DFT results

| compound | symmetry | system | measured | theory | remark | result |
|---|---|---|---|---|---|---|
| Cu2InGaO4 | P-3m1 | +1% uniaxial strain along [0001] | - | PBEsol | - | energy relative to the unstrained cell 1.229 meV/atom; uniaxial stress, positive in tension 3.250 GPa |
| rock-salt zirconium mononitride | Fm3̄m | - | a = 4.61 Å (rock salt), density = 7 g/cm³ (ceramic, true specific gravity) | PBEsol | - | lattice constant a 4.544 Å; density 7.450 g/cm³; mean distance to the nearest neighbour 2.272 Å; shortest distance from Zr to another atom 2.272 Å |
| GaAsP₂S₆ | P2₁ | - | - | LDA | - | mean electron mass 0.96 electron masses |
| TiNbO₄ | I4̄m2 | +1.5% uniaxial strain along [100] | - | PBE | - | net moment 0.1 μB per atom |
| alpha-WB | I41/amd | +1.6% biaxial strain in the (001) plane, other dimensions held | - | PBEsol | - | density of states within about 0.2 eV of the Fermi level 0.309 states/eV per atom; energy relative to the unstrained cell 12.79 meV/atom; mean in-plane stress, positive in tension 12.27 GPa |
| InGa₃As₄ | P3m1 | - | - | PBE | - | density 5.144 g/cm³; mean distance to the nearest neighbour 2.513 Å; lattice constant a 4.127 Å; lattice constant c 13.65 Å; mean distance from the As site to its 4 nearest neighbours 2.539 Å |
| In₅ScN₆ | Cm | - | - | HSE06 | - | calculated smallest direct gap 1.468 eV |
| YLuO₃ | R3̄ | at 4.5 GPa | - | PBEsol | - | volume 13 Å³ per atom |
| VGe₃ | Pm3̄n | - | - | PBEsol | - | energy of formation 0.1 eV per atom |
| MoSSe | - | freestanding sheet, -0.75% uniaxial strain in its plane, at right angles to a shortest lattice vector | - | PBE | doubtful | electron affinity 4.4 eV |
| Sn8Se7Te | C2/m | - | - | PBEsol | - | energy of formation -0.4 eV per atom |
| MgZnO₂ | P3m1 | -0.8% biaxial strain in the (0001) plane | MgZnO2 (alloy, P63mc): band gap = 4.5 eV (film) | HSE06@PBE | - | calculated smallest direct gap 3.305 eV |
| antifluorite Mg2Sn | Fm-3m | at 3 GPa | Mg2Sn (Fm-3m) at ambient pressure: volume = 25.73 Å³/atom (diffraction) | PET-OMat-S (machine-learned potential) | - | volume 25 Å³ per atom |
| TaAl₅ | R3̄c | +0.75% uniaxial strain along [0001] | - | PBEsol | - | lattice constant a 5.000 Å; lattice constant c 26.64 Å; density 5.456 g/cm³; mean distance to the nearest neighbour 2.745 Å; shortest distance from Ta to its first shell of neighbours 2.761 Å; longest distance from Ta to its first shell of neighbours 2.888 Å |
| wurtzite lithium bromide | - | - | LiBr (Fm-3m): highest zone-centre phonon = 171 cm⁻¹ (film, 295 K, far-infrared transmission minimum) | CHGNet 0.3.0 (machine-learned potential) | without LO-TO splitting | top optical phonon 273 cm⁻¹ |
| Mo₂CoNiSi₂ | R3̄m | +2% biaxial strain in the (0001) plane | - | PBEsol | - | density of states within about 0.2 eV of the Fermi level 0.598 states/eV per atom; energy relative to the unstrained cell 9.393 meV/atom; mean in-plane stress, positive in tension 5.717 GPa |
| La2Mn2I | P-6m2 | - | - | PET-OMat-S (machine-learned potential) | - | bulk modulus 40 GPa |
| Na2Zn2CSe | P4mm | - | - | PET-OMat-S (machine-learned potential) | - | elastic constant C44 3.54 GPa; Poisson's ratio (Hill average) 0.359; longitudinal speed of sound in a polycrystal 3.844 km/s; transverse speed of sound in a polycrystal 1.803 km/s; elastic Debye temperature 229.3 K |
| Al₄Se₃S | P3m1 | - | - | LDA | - | lowest optical phonon at the zone centre (negative if imaginary) 21.92 cm⁻¹ |
| Ca2CuGe | Amm2 | - | - | PET-OMat-S (machine-learned potential) | - | volume 25 Å³ per atom |
| Mg₃Sn₂O₅ | I4/mmm | on the lattice of Mg3Zn2O5 | - | PBEsol | - | mean distance to the nearest neighbour 1.941 Å; mean distance from the Sn site to its 6 nearest neighbours 2.180 Å |
| Sn₂GeSiO₈ | Cmm2 | - | - | PBEsol | - | hole mass (harmonic mean over directions) 1.462 m_e |
| PbAl₂ZrO₆ | P4/mmm | - | - | SevenNet-0 (machine-learned potential) | - | shear modulus (Hill average) 97.06 GPa; Young's modulus (Hill average) 250.4 GPa; elastic constant C11 311.4 GPa; elastic constant C12 170.6 GPa; elastic constant C13 131.1 GPa; elastic constant C33 303.5 GPa |
| Pb₂HfSnO₆ | P4/mmm | - | - | r²SCANh | - | calculated smallest direct gap 3.653 eV |